Debye temperature: calculated and measured

Sr3ZnPtO6 (R-3c). Calculations give 411 K with r²SCAN. Experiment gives 396 K (powder, calorimetric, low-temperature heat capacity fit).

EuPd2Si2 (I4/mmm). Calculations give 324 K with r²SCAN. Experiment gives 215 K (Mössbauer derived; crystalline, high temperature region, 151Eu Mössbauer).

B1 RbI. Calculations give 109 K with PBE0, 113.2 K with rSCAN, 107 K with r2SCAN+D4, 109.8 K with PBEsol, 109 K with HSE06, 106.3 K with PBE, 106.6 K with PET-OMAD-S (machine-learned potential) and 110 K with LAK. In the lab it is 103 K, 115 K (measured at about half the Debye temperature), 102 K (from elastic constants) and 106 K (NaCl type, calorimetric).

Ru7B3 (P63mc). Calculations give 486 K with r²SCAN. In the lab it is 470.2 K (polycrystal, calorimetric, T^3 term of low-temperature specific heat).